First-principles data

compound & symmetry & system & theory & remark & result & experiment \\
\hline
tetragonal FeYGe & I4/mmm & Ge-site Pb (Pb$_{Ge}$), 1-in-10 replacement & LDA & doubtful: it includes the strain energy of another functional's geometry & energy of substitution 1.68 eV & - \\
2H-TaS$_{2}$ & P6$_{3}$/mmc & Ta-site Hf (Hf$_{Ta}$), 1-in-8 replacement & r2SCAN+rVV10 & doubtful: the cells may differ in a second way, such as a distortion that only some of them made, so their differences needn't come from the stated change & DOS near E$_{F}$ (about ±0.4 eV) 0.518 states/eV per atom & - \\
hexagonal Ni$_{5}$Pd & P$\bar{6}$2m & - & MEAM (force field) & - & VRH shear modulus G 80.78 GPa; aggregate Young's modulus Y (VRH) 211.7 GPa; c$_{11}$ 312.4 GPa; c$_{12}$ 149.3 GPa; c$_{13}$ 104.8 GPa; c$_{33}$ 335.2 GPa & - \\
monoclinic Sn$_{2}$Te$_{5}$ & C2/m & (010) slab, 8.6 Å thick layer & r2SCAN & - & mean nearest-neighbor separation 2.818 Å; extent of the slab's atomic coordinates along the surface normal 6.629 Å; closest atom–atom distance 2.767 Å & - \\
YbIr2 & Fd-3m & Ca substituting for Yb, 1 in 8 & r2SCAN & - & lattice parameter along the a axis 7.481 Å; ⟨d$_{NN}$⟩ (dopant site, 16-fold coordination) 3.162 Å; volumetric strain based on volume per atom 0.403 % & - \\
Ni3AgAl4 & R3m & - & r2SCAN & - & calculated energy gap 0.00 eV & - \\
hexagonal PdNbSi & P$\bar{6}$2m & - & mBEEF & doubtful: it includes the strain energy of another functional's geometry & ΔH$_{f}$ -0.65 eV per atom & - \\
tetragonal Co$_{4}$CaSrN$_{4}$ & I422 & - & r2SCAN & - & ΔH$_{f}$ -0.33 eV per atom & - \\
rhombohedral Zn$_{4}$CuAu$_{2}$ & R$\bar{3}$m & (0001) slab, 6.8 Å thick layer & r2SCAN+SOC & - & workfunction 4.05 eV & - \\
tetragonal Ni$_{2}$IrGe$_{2}$Si & P4mm & - & PBEsol & - & c$_{33}$ 280.9 GPa; c$_{44}$ 55.03 GPa; VRH Poisson's ratio 0.362; longitudinal sound speed in the polycrystalline material 4.975 km s⁻¹; polycrystalline shear wave velocity 2.312 km s⁻¹; Θ$_{D}$ (elastic) 325.1 K & - \\
tetragonal Bi$_{3}$Mg$_{4}$Rb$_{4}$As & I4mm & - & PET-OMat-S (machine-learned potential) & - & polycrystalline shear wave velocity 1.637 km s⁻¹; Θ$_{D}$ (elastic) 164.2 K & - \\
rhombohedral SmNaSe$_{2}$ & R$\bar{3}$m & - & PET-OMat-S (machine-learned potential) & - & ΔH$_{f}$ -1.70 eV per atom & - \\
Hf5ZrSn2Ge & Amm2 & - & r2SCAN & - & ΔH$_{f}$ -0.53 eV per atom & - \\
monoclinic TiZrSe$_{4}$ & P2/m & Zr-site Nb (Nb$_{Zr}$), 1-in-4 replacement & r2SCAN+D3(BJ) & - & DOS near E$_{F}$ (about ±0.4 eV) 0.361 states/eV per atom & - \\
orthorhombic Ag$_{2}$MgTeSe$_{4}$ & Imma & Mg-site In (In$_{Mg}$), 1-in-4 replacement & OFR2 & doubtful: it includes the strain energy of another functional's geometry & energy of substitution 0.95 eV & - \\
rhombohedral TaLaBa$_{2}$O$_{6}$ & R$\bar{3}$ & neutral La antisite on the Ba site (La$_{Ba}$), 30-atom supercell, referenced to the pure elements & SCAN & doubtful: it includes the strain energy of another functional's geometry & E$_{form}$ 0.86 eV & - \\
Y2Sc2In2O & I4/mmm & - & SevenNet-0 (machine-learned potential) & doubtful: it relaxed to a cell whose proportions differ from the given one's by over 8% & volume per atom 22.9 Å^3/atom & - \\
Ba2Sr7 & P-31m & neutral H interstitial, 27-atom cell, Ba-rich & SevenNet-l3i5+D3(BJ) (machine-learned potential) & - & E$_{form}$ -0.89 eV & - \\
Ba3HfZrO7 & Cmcm & - & MACE-MPA-0 (machine-learned potential) & - & VRH shear modulus G 65.33 GPa; aggregate Young's modulus Y (VRH) 166.4 GPa; ω$_{max}$(Γ) of the simulation cell 740.0 cm-1; excess enthalpy over a mechanical mixture of I4/mmm Ba$_{3}$Hf$_{2}$O$_{7}$ and I4/mmm Ba$_{3}$Zr$_{2}$O$_{7}$ 0.318 meV/atom; VRH Poisson's ratio 0.274; longitudinal sound speed in the polycrystalline material 5.607 km s⁻¹ & - \\
Heusler NbCo2Al & Fm-3m & Cu substituting for Co, 25% Cu & PBEsol & - & DOS near E$_{F}$ (about ±0.4 eV) 0.552 states/eV per atom; spin polarization near the Fermi level -7.45 %; total magnetization of the cell 2.267 μB; maximum local spin moment 1.190 μB & - \\
tetragonal YCa$_{6}$Se$_{8}$ & I4/mmm & Ca-site Ta (Ta$_{Ca}$), 1-in-12 replacement & r2SCAN+SOC & doubtful: it includes the strain energy of another functional's geometry & energy of substitution 2.26 eV & - \\
rhombohedral GaGeSb & R$\bar{3}$m & neutral Ga antisite on the Sb site (Ga$_{Sb}$), 24-atom supercell, referenced to the pure elements & r2SCAN & - & E$_{form}$ 0.95 eV & - \\
monoclinic MoZnO$_{4}$ & C2/m & - & DD-RSH-CAM & - & calculated maximum gap around the Fermi energy 6.873 eV; calculated ε(lowest unoccupied) − ε(highest occupied) 6.873 eV & MoZnO4 (P2/c): band gap = 3.17 eV (powder, diffuse reflectance) \\
rhombohedral Mo$_{2}$W$_{2}$Nb$_{3}$ & R$\bar{3}$m & - & PET-OMAD-S (machine-learned potential) & - & ΔH$_{f}$ -0.07 eV per atom & - \\